Simulation summary

K2NiF4-type Rb2MgF4 (I4/mmm)
functional: r²SCAN+rVV10
atomic volume: 16 A^3/atom

LiCd2BrCl4 (R3m, #160)
functional: HSE06+D3
atomic volume: 24 A^3/atom

AgBi2S3Br (P21/m)
functional: r²SCAN+rVV10
atomic volume: 25 A^3/atom

PdPb2 (Fm-3m)
functional: DFT-PBE
atomic volume: 26 A^3/atom
measured: PdPb2 (I4/mcm): volume = 22.95 Å³/atom (diffraction)